HSE06@PBE gives a freestanding sheet of SnCdSSe (R3m, rhombohedral) (2-layer slab) a calculated energy band gap of 1.2 eV. HSE06@PBE predicts that a sheet of BiNbC2 (R3m) (1 layer) has a calculated energy band gap of 1.5 eV. DFT (PBEsol) gives pyrite-type NiAs2 a calculated energy band gap of 0.0 eV. Experimentally, NiAs2 (β, rammelsbergite, marcasite type, Pnnm) has a band gap of 0.05 eV (ceramic, thermal gap, approximate, from data at 400-500 K, resistivity vs temperature). hybrid DFT (HSE06) predicts that HfZrCl8 (P2, monoclinic) has a calculated energy band gap of 4.9 eV. PBE0@PBE gives a rock-salt AgCl(001) slab (Fm-3m, cubic) (10.9 Å thick layer) a calculated energy band gap of 3.4 eV. Experimentally, bulk AgCl (Fm-3m) has a band gap of 3.25 eV (indirect). DFT-LDA gives a freestanding sheet of orthorhombic GeSe (2-layer slab) a calculated energy band gap of 0.7 eV. Experimentally, GeSe (Pnma) has a band gap of 1.26 eV (nanostructure, 4 layers, diffuse reflectance). DFT (PBEsol) gives a Sr2AuC(001) slab (Cmcm, orthorhombic) (5.0 Å thick layer) a calculated energy band gap of 0.0 eV. DFT (r2SCAN) predicts that Cs2AgInBr2Cl4 (I4/mmm, tetragonal) has a calculated energy band gap of 1.0 eV.